Calculated properties

With GLLB-SC, we obtain for CuBS2 (I-42d) (+4.5% uniaxial strain along [001]) a calculated band-gap energy of 3.43 eV. When CuBS2 (I-42d) is measured, the optical gap is 3.61 eV (at an unstated temperature, by diffuse reflectance, on a powder). With hybrid DFT (HSE06), we obtain for Cs2Ga2BrCl5 (P1) (+1% biaxial strain in the (001) plane) a calculated minimum direct band gap of 4.779 eV. With DFT (r2SCAN), we obtain for rhombohedral NiSr3O4 (R-3c) a highest Gamma-point phonon wavenumber of the calculated cell of 638.5 cm-1 and a maximum spin magnetic moment on a single atom of 1.375 Bohr magnetons. With PET-OMAD-S (machine-learned potential), we obtain for WPt2Cu (P4/mmm) (-0.75% biaxial strain in the (100) plane) a mean atomic volume of 14.1 A^3/atom. Calculations on monoclinic NbYSe4 (C2/c) with DFT (PBEsol) yield a mean atomic volume of 23.9 A^3/atom. With LDA (VWN), we obtain for K4AuHCl2 (P2/m) (remark: doubtful) a hole effective mass mh* harmonically averaged over directions of 2.533 m_0. Calculations on CdTiTeO6 (P312) with MACE-MPA-0 (machine-learned potential) yield a C44 of 33.53 GPa, a VRH Poisson's ratio of 0.313, a polycrystalline longitudinal sound velocity of 5.579 km/s, a speed of sound (shear waves, polycrystal) of 2.911 km/s and a ΘD (elastic) of 415.5 K. Calculations on Sn2Pb3Se6 (C2) with HSE03 yield a calculated minimum direct band gap of 0.711 eV.